- ferroelectric LiNbO3 (space group R3c), -2% biaxial strain in the (0001) plane: DFT-PBEsol (remark: without LO-TO splitting) highest zone-center phonon 884 cm-1 [experiment: unstrained LiNbO3 (R-3): highest zone-centre phonon 738 cm⁻¹ (powder, Raman scattering)]
- InGa3P2Sb2 (space group P3m1), -1.5% biaxial strain in the (0001) plane: DFT-r2SCAN (remark: without LO-TO splitting) highest zone-center phonon 356 cm-1